Simulation summary

triclinic Mg2CrNb2O8 (space group P-1, #2)
functional: r²SCAN+U
net spin moment: 0.00 μ_B/atom

orthorhombic BiCrO3
functional: r²SCAN+U
highest magnetic moment on any atom: 2.41 Bohr magnetons
magnetization: 0.00 T
FM stabilisation energy against the most favourable competing order: -30 meV per magnetic atom
measured: BiCrO3 (C2/c): saturation moment per atom = 0.01 μB (in a saturating field, approximate weak net moment of antiferromagnet, below 120 K); BiCrO3 (C2/c): ordered moment = 2.55 μB (for Cr, by neutron diffraction)